Simulation summary

Crystal; Space group; System; Method; Remark; ω_max(Γ) [cm⁻¹]; experiment
BN; P-6m2; -; rev-vdW-DF2; without LO-TO splitting; 1345; BN (hexagonal, AA' stacking, P63/mmc): highest zone-centre phonon 1367 cm⁻¹ (infrared spectroscopy)
NbAs; I41md; on the lattice of NbP; PBE; without LO-TO splitting; 303; NbAs (I41md): highest zone-centre phonon 268 cm⁻¹ (at room temperature, by Raman spectroscopy, on a single crystal)
otavite (CdCO3); -; -; LDA; without LO-TO splitting; 1420; highest zone-centre phonon 1393 cm⁻¹ (powder, Raman at ambient conditions)
LaGeGa; I-4m2; -; MACE-MPA-0 (machine-learned potential); without LO-TO splitting; 239; -
CoRhAs; P-62m; -; PET-OMat-S (machine-learned potential); without LO-TO splitting; 286; -
Ga2Al3As4Sb; R3m; -; GFN1-xTB (tight binding); without LO-TO splitting; 395; -
Cd2AuAg; Fm-3m; -; PET-OMAD-S (machine-learned potential); without LO-TO splitting; 132; -
scacchite (MnCl2); -; -; rev-vdW-DF2; "not the ground state; without LO-TO splitting"; 246; highest zone-centre phonon 234.5 cm⁻¹ (298 K, A1g mode, Raman)
YAlO3; R-3c; under biaxial strain of +1.5% in the (0001) plane; LDA; without LO-TO splitting; 759; -
rocksalt BaS; -; -; PW91; without LO-TO splitting; 139; highest zone-centre phonon 150 cm⁻¹ (infrared reflection TO mode)
cadmoselite (CdSe); -; under uniaxial strain of +3% in the [11-20] direction; MACE-MPA-0+D3(BJ) (machine-learned potential); without LO-TO splitting; 174; -
CaCl2-type PtO2; -; -; PET-OMat-S (machine-learned potential); without LO-TO splitting; 660; PtO2 (α, P-3m1): highest zone-centre phonon 560 cm⁻¹ (Eg, highest of Raman-active modes only, Raman scattering)
CaPt; P213; -; PBEsol; without LO-TO splitting; 228; -
PbSnPAs; R3m; on the lattice of PbSnPSb; revPBE+D3(BJ); without LO-TO splitting; 352; -
SnS2; -; two-dimensional (2D) nanosheet, uniaxial strain of +1% parallel to the shortest primitive vector; PBEsol; without LO-TO splitting; 354; -
SrAlGe; P-6m2; at the lattice parameters of BaAlGe; PBEsol; without LO-TO splitting; 338; -
LaLuO3; P3m1; +0.75% uniaxial strain along [11-20]; PBEsol; without LO-TO splitting; 528; -
AuCuSn2; P-3m1; -; PBEsol; without LO-TO splitting; 213; -
LuGa3; Pm-3m; under uniaxial strain of +3% in the [111] direction; PBE; without LO-TO splitting; 175; -
Co3FeSi4; R3; -; MACE-MPA-0 (machine-learned potential); without LO-TO splitting; 411; -
Pb2HfZrO6; P4/mmm; -; MACE-MPA-0 (machine-learned potential); without LO-TO splitting; 768; -
Cu3Au-type VPt3; -; -; PET-OMat-S (machine-learned potential); without LO-TO splitting; 174; -
AlB2N2P; Cm; under uniaxial strain of -1.5% in the [001] direction; PET-MAD-S 1.6+D3(BJ) (machine-learned potential); without LO-TO splitting; 1400; -
PbGeC2; P-4m2; under uniaxial strain of -2% in the [110] direction; PBEsol; without LO-TO splitting; 641; -
cubic RbCdCl3; -; -; vdW-DF-C09; without LO-TO splitting; 260; -
InB2Sb3; Imm2; -; PET-MAD-S 1.6 (machine-learned potential); without LO-TO splitting; 542; -
Zn3SSe2; I-4m2; -; Stillinger-Weber (force field); without LO-TO splitting; 437; -
alpha-WC; -; under biaxial strain of -4.5% in the (0001) plane; PBEsol; without LO-TO splitting; 670; -
NaVO2; R-3m; +3% biaxial strain in the (001) plane; PBEsol; "not the ground state; without LO-TO splitting"; 517; -
SrTiO3; Amm2; under biaxial strain of +2% in the (010) plane; PBE; without LO-TO splitting; 561; unstrained SrTiO3 (cubic perovskite, Pm-3m): highest zone-centre phonon 546 cm⁻¹ (earlier experimental reports)
rhombohedral K2Sn2O3; -; -; r2SCAN; without LO-TO splitting; 720; -
cubic Ag2O; Pn-3m; -; WC; without LO-TO splitting; 581; highest zone-centre phonon 540 cm⁻¹ (powder, 300 K, far-infrared absorption)